lithium chloride in No. 194 by PBEsol (remark: without LO-TO splitting) → highest zone-center phonon 316 cm⁻¹; vs expt.: LiCl (Fm-3m): highest zone-centre phonon = 201 cm⁻¹ (film, far-infrared transmission)
Ba3MgN in Pm-3m by HSE06 (remark: without LO-TO splitting) → highest zone-center phonon 132 cm⁻¹
Cr2LaSi2C in No. 123 by r²SCAN (remark: without LO-TO splitting) → highest zone-center phonon 501 cm⁻¹
copper(I) dicyanamide in No. 63, +2% biaxial strain parallel to (001) by r2SCAN+D3(BJ) (remark: without LO-TO splitting) → highest zone-center phonon 2400 cm⁻¹; vs expt.: unstrained CuC2N3 (Cmcm): highest zone-centre phonon = 2294 cm⁻¹ (powder, Raman and infrared spectroscopy)
YCoAl2 in Cmcm, +1% uniaxial strain along [100] by PET-OMat-S (machine-learned potential) (remark: without LO-TO splitting) → highest zone-center phonon 336 cm⁻¹
AgP2 in P21/c, +1% biaxial strain in the (100) plane by PBEsol (remark: without LO-TO splitting) → highest zone-center phonon 462 cm⁻¹
Heusler Pd2LiGe by PBEsol (remark: without LO-TO splitting) → highest zone-center phonon 407 cm⁻¹
GaYOSe2 in No. 129 by PBEsol (remark: without LO-TO splitting) → highest zone-center phonon 511 cm⁻¹
Zr2TaNbO8F2 in P2, +1.5% biaxial strain in the (001) plane by r²SCAN (remark: without LO-TO splitting) → highest zone-center phonon 908 cm⁻¹
vanadium(IV) oxide in No. 225, lattice parameters set to CrO2 values by LDA (remark: without LO-TO splitting) → highest zone-center phonon 615 cm⁻¹; vs expt.: unstrained VO2 (low-temperature phase, P21/c): highest zone-centre phonon = 710 cm⁻¹ (infrared-active, E perpendicular to a_m, infrared spectroscopy)
InZnAuSc in No. 216 by PBEsol (remark: without LO-TO splitting) → highest zone-center phonon 194 cm⁻¹
AuBa2O4 in No. 139 by SevenNet-l3i5 (machine-learned potential) (remark: without LO-TO splitting) → highest zone-center phonon 450 cm⁻¹
NiAg5 in Cmmm by r²SCAN (remark: without LO-TO splitting) → highest zone-center phonon 182 cm⁻¹
AlZnSbTe in No. 160, +1% axial strain in the [1-100] direction by PBEsol (remark: without LO-TO splitting) → highest zone-center phonon 317 cm⁻¹
PtNaPS4 in No. 140 by PBEsol (remark: without LO-TO splitting) → highest zone-center phonon 572 cm⁻¹
tricalcium divanadate in No. 12 by r2SCAN+D3(BJ)-ATM (remark: without LO-TO splitting) → highest zone-center phonon 936 cm⁻¹
Cu6WTi2 in No. 191 by EAM (force field) (remark: without LO-TO splitting) → highest zone-center phonon 257 cm⁻¹
BiAgF4 in No. 141, +1.6% biaxial strain parallel to (001) by PBEsol (remark: without LO-TO splitting) → highest zone-center phonon 407 cm⁻¹
YKPo2 in No. 194 by PBEsol (remark: without LO-TO splitting) → highest zone-center phonon 171 cm⁻¹
Zn7Zr in No. 225 by PET-MAD-S 1.6 (machine-learned potential) (remark: without LO-TO splitting) → highest zone-center phonon 232 cm⁻¹
ScHf2N in No. 194, +2.4% axial strain in the [11-20] direction by PBEsol (remark: without LO-TO splitting) → highest zone-center phonon 508 cm⁻¹
AuSr2P in No. 160 by optB88-vdW (remark: without LO-TO splitting) → highest zone-center phonon 225 cm⁻¹
Hf2RuRh in Fm-3m by PBEsol (remark: without LO-TO splitting) → highest zone-center phonon 170 cm⁻¹
tetradymite-type Bi2Te2Se in No. 166, uniaxial strain ∥ [1-100]: +3%, transverse dimensions constant by LDA (remark: without LO-TO splitting) → highest zone-center phonon 147 cm⁻¹; vs expt.: unstrained Bi2Te2Se (R-3m): highest zone-centre phonon = 154.7 cm⁻¹ (4 K, Raman scattering)
AlB2N3 in No. 36, P = 8 GPa by PBEsol (remark: without LO-TO splitting) → highest zone-center phonon 1133 cm⁻¹
Ga3Ni2Sr in No. 191 by PBEsol (remark: without LO-TO splitting) → highest zone-center phonon 243 cm⁻¹
SnCuTi2 in No. 123 by PET-OMat-S (machine-learned potential) (remark: without LO-TO splitting) → highest zone-center phonon 286 cm⁻¹
MgRbH2F in No. 123 by WC (remark: without LO-TO splitting) → highest zone-center phonon 1127 cm⁻¹
Al5P2As2Sb in No. 160 by PET-OMat-S (machine-learned potential) (remark: without LO-TO splitting) → highest zone-center phonon 431 cm⁻¹
Ba5Se4Te in No. 71 by r²SCAN (remark: without LO-TO splitting) → highest zone-center phonon 149 cm⁻¹
PtNiV6 in No. 200 by r²SCAN (remark: without LO-TO splitting) → highest zone-center phonon 314 cm⁻¹
strontium zincate in No. 152 by r2SCAN+D4 (remark: without LO-TO splitting) → highest zone-center phonon 648 cm⁻¹